Crystal, Symmetry, System, Functional, Remark, Result, lab value
Ag2ZnSiO4, #7, -1% axial strain in the [001] direction, PET-MAD-S 1.6 (machine-learned potential), -, energy difference ΔE with respect to the unstrained lattice 0.282 meV/atom; axial stress under uniaxial loading (tensile positive) -0.693 GPa, -
BaMoO4, Cmcm, -, r²SCAN, -, theoretical minimum direct band gap 4.489 eV, BaMoO4 (I41/a): band gap = 4.43 eV (Urbach fit of absorption edge)
La4Hg3Ga, R-3m, -, HSE, without LO-TO splitting, highest optical phonon frequency at Γ 112 cm⁻¹, -
Sr2MgSb2, #36, -, r2SCAN+rVV10, -, theoretical VBM–CBM gap 1.22 eV, -
Au3SnBiSb, #63, -, DFT-LDA, doubtful: the cell and its end members may not have kept one structure, energy relative to the composition-weighted average of Au3SnSb2 and Au3SnBi2 in their I4/mmm forms -10.59 meV/atom, -
CaAl2C2, #164, P = 8 GPa, r²SCAN, -, softest optical mode frequency at q = 0 (negative if unstable) 223.5 cm⁻¹; average lattice thermal conductivity at 300 K 41.33 W/(m K); phonon thermal conductivity κ_ph in the plane normal to c at 300 K 47.90 W/(m K); c-axis lattice thermal conductivity at 300 K 28.20 W/(m K); directionally averaged lattice thermal conductivity at 300 K without isotope scattering 42.70 W/(m K), -
Ag2CdGeS4, #121, +2% axial strain in the [100] direction, HSE, -, theoretical VBM–CBM gap 1.61 eV, unstrained Ag2CdGeS4 (orthorhombic): band gap = 2.32 eV
ordered BeSn0.5Ge0.5P2, #82, -, GGA-PBEsol, -, volume per atom 18.4 A^3/atom, -
KLuO2, #194, -, MACE-MPA-0 (machine-learned potential), -, bulk modulus 86 GPa, -
CoIr3Sb4S4, R3, -, HSE, -, theoretical minimum direct band gap 2.131 eV, -
PtSn3S7Se, #160, -, r²SCAN, -, volume per atom 23.5 A^3/atom, -
In7AsSb6, #160, -, PET-MAD-S 1.6 (machine-learned potential), -, bulk modulus 45 GPa, -
TaP, #109, "+1.6% biaxial strain parallel to (001), zero out-of-plane strain", r²SCAN, -, softest optical mode frequency at q = 0 (negative if unstable) 135.8 cm⁻¹, -
2H-TaS2, -, -, rev-vdW-DF2, -, density of states N(E) averaged over approximately E_F ± 0.2 eV 0.784 states/eV per atom, -
AgAlS2, #156, ε_biax = +0.75% in the (11-20) plane, HSE, -, theoretical VBM–CBM gap 2.91 eV, "unstrained AgAlS2 (chalcopyrite, I-42d): band gap = 3.13 eV"
ordered Ba0.5Sr0.5Mg, #123, -, GGA-PBEsol, -, theoretical density 3.058 g cm⁻³; average nearest-neighbor distance ⟨d_NN⟩ 3.641 Å; lattice parameter along the a axis 5.989 Å; c-axis lattice parameter 4.142 Å; mean Ba–neighbor distance (8 nearest neighbors) 3.641 Å; mean Sr–neighbor distance (8 nearest neighbors) 3.641 Å, -